Al₂As₂Ga₂InN₃ (Cm, monoclinic)
functional: OFR2
electronic density of states near the Fermi level (within about 0.2 eV): 0.044 states/eV per atom

Ga₂GeMgO₆ (R3̄, rhombohedral)
functional: HSE06
heat of formation: -2.06 eV/atom

C₁₂F₈N₄S₂ (C2/m, monoclinic)
functional: rVV10
V/N: 12.6 Å³/atom

hafnium nickel germanide HfNiGe (P4/nmm, tetragonal)
functional: r2SCAN
V/N: 15.3 Å³/atom

Ta-Co-Au compound TaCo₄Au (F4̄3m, cubic), collinear AFM, moments changing sign from one (001) plane to the next
functional: HSE06
remark: doubtful
magnetic moment: 0.02 Bohr magnetons per atom

C₄H₈N₁₀O₈ (P1̄, triclinic)
functional: r²SCAN+D3(BJ)
lattice parameter a: 5.765 Å
b-axis length: 7.298 Å
c-axis length: 8.185 Å
D_calc: 1.897 g cm⁻³
mean nearest-neighbor separation: 1.197 Å
shortest C nearest-neighbour distance: 1.312 Å
observed: a = 5.769, b = 7.321, c = 8.406 Å (single crystal, 296 K, single-crystal X-ray diffraction, on the paper's own axes)

chromium nickel gallium sulfide Cr₄NiGaS₈ (F4̄3m, cubic)
functional: PBEsol
frequency of the lowest Γ-point optical mode (negative values denote imaginary frequencies): 88.05 cm-1

nickel chloride NiCl₃ (R3̄c, rhombohedral)
functional: HSE06
magnetic moment: 0.25 Bohr magnetons per atom

cobalt aluminum silicide Co₅AlSi₄ (P4/mmm, tetragonal)
functional: PET-OMat-S (machine-learned potential)
polycrystalline shear modulus in the Voigt-Reuss-Hill approximation: 49.57 GPa
Hill-averaged Young's modulus: 136.8 GPa
elastic modulus C11: 227.5 GPa
elastic modulus C12: 165.8 GPa
elastic modulus C13: 181.0 GPa
elastic modulus C33: 204.0 GPa

MoRe₂Se₂Te₄ (P3m1, trigonal)
functional: r²SCAN+rVV10
electronic density of states near the Fermi level (within about 0.2 eV): 0.394 states/eV per atom
spin polarisation near the Fermi level: 69.57 %
largest single-site spin moment (m_max): 1.028 Bohr magnetons

Ga₄In₂S₅Se (Cm, monoclinic), strained +3.6% in shear between [010] and [100]
functional: PBEsol+D3(BJ)
orientationally averaged effective hole mass (harmonic average): 0.320 mₑ

niobium sulfide NbS₂ (R3̄m, rhombohedral), +2.4% equibiaxial strain in (0001)
functional: r²SCAN+D3(BJ)
electronic density of states near the Fermi level (within about 0.2 eV): 0.686 states/eV per atom
Fermi velocity averaged over the Fermi surface: 4.142 10⁵ m/s
strain energy per atom: 13.34 meV atom⁻¹
average in-plane stress (tensile positive): 4.257 GPa